Computed values

Formula  Space group  Case  Method  Remark  Calculated E_gap [eV]  experiment
ScInAl2N4  Pm, monoclinic  -  PBEsol  -  2.24  -
WMoSe3Te  P3m1  -0.75% uniaxial strain along [11-20]  PBEsol  -  0.73  -
WIrO6  P4/mmm, tetragonal  +1% biaxial strain in the (100) plane  r2SCAN  -  0.00  -
BaTaSbO6  F-43m  on the lattice of SrTaSbO6  HSE06@PBE  -  4.90  -
SrTiO3  P4mm, tetragonal  -  AM05  -  1.83  SrTiO3 (perovskite): band gap 3.2 eV (n-type anode, band-gap light photon energy)
CeIr5  P6/mmm, hexagonal  at 20 GPa  LAK  -  0.00  CeIr5 (P6/mmm) at ambient pressure: band gap 0 eV (a metal, no gap)
HgZn3S3Se  P3m1  -  PBE  doubtful: the gap is so narrow that the bands may be crossed or inverted  0.10  -
rutile-type MgH2  -  -  HSE06@PBE  -  4.77  -
wurtzite AlP  P63mc  -  HSE06@PBE  -  2.69  AlP (zincblende, F-43m): band gap 2.42 eV (300 K, indirect)
antifluorite Li2O  -  at 4.5 GPa  PBE  -  5.00  Li2O (Fm-3m) at ambient pressure: band gap 8.0 eV (single crystal)
Ta2Ru2IrCo3  C2/m, monoclinic  -0.75% biaxial strain in the (001) plane  PBE  -  0.00  -
Cs6OCl4  R-3c, rhombohedral  -  HSE06@PBE  -  3.34  -
ZnCd3O4  P-43m, cubic  +2.25% uniaxial strain along [001]  LDA (VWN)  -  0.00  unstrained ZnCd3O4 (alloy, Fm-3m): optical gap 2.8 eV
SiO2  Pna21, orthorhombic  +1.6% uniaxial strain along [001]  HSE06@PBE  -  7.49  unstrained SiO2 (α-quartz, P3121): band gap 8.9 eV
VTa5C6  P-3m1, trigonal  on the lattice of ZrTa5C6  PBEsol  -  0.00  -
cubic CsGeBr3  -  -  PBE  -  0.77  -